{"compound": "IrSF", "space_group": "R3m", "system": "Se substituting for S, 1 in 16", "method": "r2SCAN+D3(BJ)", "lattice constant a [Å]": 3.349, "lattice constant c [Å]": 14.73, "mean distance from the doped site to its 3 nearest neighbours [Å]": 2.352, "change in volume per atom [%]": 0.632}
{"compound": "monoclinic Mg₃Se₂Te", "space_group": "Cc", "system": "(010) face, thickness t = 19.4 Å", "method": "r2SCAN+rVV10", "remark": "doubtful: it includes the strain energy of another functional's geometry", "surface energy [J/m2]": 0.54}
{"compound": "tetragonal GaAl₄N₅", "space_group": "I4/m", "method": "vdW-DF3-opt2", "remark": "doubtful: it includes the strain energy of another functional's geometry", "formation energy [eV/atom]": -1.18}
{"compound": "LaCu₂P₂", "system": "thin film exposing the (101̄1) face, ≈12-Å-thick layer, indices in the ordered crystal's lattice basis", "method": "DFT-PBEsol", "computed band gap [eV]": 0.00}
{"compound": "orthorhombic Ca₂Cu₃O₅", "space_group": "Cmmm", "method": "HISS", "density of states within about 0.2 eV of the Fermi level [states/eV per atom]": 0.233}
{"compound": "orthorhombic CaGeO₃ perovskite", "method": "hybrid DFT (HSE06)", "remark": "doubtful: it includes the strain energy of another functional's geometry", "formation energy [eV/atom]": -2.30, "experiment": "CaGeO3 (P-1): formation enthalpy -1280 kJ/mol (298 K, thermochemical tables)"}
{"compound": "In2GaAlAs4", "space_group": "Amm2", "method": "DFT (LDA)", "computed band gap [eV]": 0.00}
{"compound": "ScSe₂", "system": "thin film exposing the (001) face, approximately 10 Å thick, with Te on the outermost Se sites", "method": "DFT (r2SCAN)", "electron affinity [eV]": 3.84}
{"compound": "hexagonal LaPdAs", "space_group": "P6₃/mmc", "method": "DFT (r2SCAN)", "lattice constant a [Å]": 4.406, "lattice constant c [Å]": 8.005, "density [g/cm³]": 7.902, "mean distance to the nearest neighbour [Å]": 2.775, "shortest distance between two atoms [Å]": 2.544}
{"compound": "monoclinic MoGa₅", "space_group": "C2/c", "method": "DFT (r2SCAN)", "lattice constant a [Å]": 8.803, "lattice constant b [Å]": 5.089, "lattice constant c [Å]": 8.953}
{"compound": "tetragonal Pd₇SiAl₈", "space_group": "I4/mmm", "system": "short dopant–dopant distance", "method": "hybrid DFT (HSE06)", "remark": "doubtful: it includes the strain energy of another functional's geometry", "interaction energy of the pair (negative for attraction) [eV]": 0.503}
{"compound": "Bi4SeS3Cl4", "space_group": "Pm", "method": "r2SCAN+D4", "remark": "doubtful: the cell and its end members may not have kept one structure", "energy of mixing from BiSCl and BiSeCl in the Pnma structure [meV/atom]": 3.690}
{"compound": "cubic CdO₂", "method": "hybrid DFT (HSE06)", "computed widest gap near the Fermi level [eV]": 3.159, "computed gap between filled and empty levels [eV]": 3.159}
{"compound": "In4AlAs2Sb3", "space_group": "Imm2", "system": "(100) surface, 4.4 Å film", "method": "DFT (LDA)", "electron affinity [eV]": 3.88}
{"compound": "tetragonal ZrPdIn₅", "space_group": "P4/mmm", "system": "neutral antisite Zr on the Pd sublattice (ZrPd), 28-atom host supercell, chemical potentials taken from the elemental phases", "method": "DFT-PBEsol", "formation energy [eV]": 1.62}
{"compound": "ScNiGa2", "space_group": "Cmcm", "method": "DFT (r2SCAN)", "formation energy [eV/atom]": -0.70}
{"compound": "monoclinic LaCu₂Bi₂S₂O₄", "space_group": "C2/m", "system": "I substitutional on S (IS), on 1 of 8 sublattice sites", "method": "r2SCAN+D3(BJ)", "substitution energy [eV]": -0.31}
{"compound": "rhombohedral Nb₂RuCo₃", "space_group": "R3̄m", "method": "DFT-PBEsol", "volume [Å³/atom]": 12.9}
{"compound": "monoclinic CuAg₅Al₉", "space_group": "C2", "method": "DFT (r2SCAN)", "density [g/cm³]": 5.883, "mean distance to the nearest neighbour [Å]": 2.687, "lattice constant a [Å]": 4.868, "lattice constant b [Å]": 13.71, "lattice constant c [Å]": 7.175, "β of the conventional cell [°]": 94.48}
{"compound": "In2GaN3", "space_group": "P-3m1", "system": "(10-10) surface, 8.3 Å film", "method": "optB86b-vdW", "remark": "doubtful: it includes the strain energy of another functional's geometry", "surface energy [J/m2]": 2.04}
{"compound": "monoclinic Co₂TeO₃Cl₂", "space_group": "P2₁/m", "system": "free-standing 2D crystal, 2-layer", "method": "N12", "magnetic moment [μB/atom]": 0.75}
{"compound": "monoclinic Zr₃Pt₄Si₄", "space_group": "C2/m", "system": "Al substitutional on Si (AlSi) (next to 6 Pt and 3 Zr), on 1 of 12 sublattice sites", "method": "SOGGA", "density of states within about 0.4 eV of the Fermi level [states/eV per atom]": 0.351}
{"compound": "Ga2TeS4", "space_group": "C2/m", "method": "r2SCAN+D3(BJ)", "bulk modulus [GPa]": 22}
{"compound": "MoCo3Si5", "space_group": "I-4m2", "system": "neutral Mo-on-Si antisite (site 3 of 3), 36-atom cell", "method": "DFT-PBEsol", "density of states within about 0.4 eV of the Fermi level [states/eV per atom]": 0.316}
{"compound": "Hf12ZrAl3", "space_group": "P4/mmm", "system": "neutral C interstitial, 32-atom cell, from the pure elements", "method": "DFT-PBEsol", "formation energy [eV]": -0.99}
{"compound": "monoclinic WAl₄", "space_group": "Cm", "system": "Zr substitutional on W (ZrW) (11-fold site), on 1 of 9 sublattice sites", "method": "r2SCAN+SOC", "density of states within about 0.4 eV of the Fermi level [states/eV per atom]": 0.287}
{"compound": "cubic ZrPd₃", "space_group": "Pm3̄m", "system": "neutral antisite Pd on the Zr sublattice (PdZr), 32-atom supercell, Pd-rich conditions", "method": "DFT-PBEsol", "formation energy [eV]": -1.09}
{"compound": "tetragonal CrMn₂Pt", "space_group": "P4/mmm", "system": "neutral antisite Cr on the Pt sublattice (CrPt), calculated in a cell of 32 atoms", "method": "DFT (r2SCAN)", "remark": "doubtful: the cell may not be fully relaxed", "net spin moment of the cell [μB]": 87.54}
{"compound": "monoclinic SrCuMnTe₃", "space_group": "P2₁/m", "system": "(010) face, thickness t = 8.3 Å", "method": "optPBE-vdW", "work function [eV]": 4.50}
{"compound": "orthorhombic SrFe₂OS₂", "space_group": "Pmmn", "method": "DFT-PBEsol", "remark": "not the ground state", "formation energy [eV/atom]": -1.18}
{"compound": "Au₃Ga₂Al", "system": "thin film exposing the (001) face, ~10 Å thick ({001} of the parent tetragonal lattice)", "method": "DFT (r2SCAN)", "work function [eV]": 4.11}
{"compound": "Ti2AlO5", "space_group": "Cmcm", "system": "(001) surface, 4.8 Å film", "method": "r2SCAN+D3(BJ)", "computed band gap [eV]": 0.00}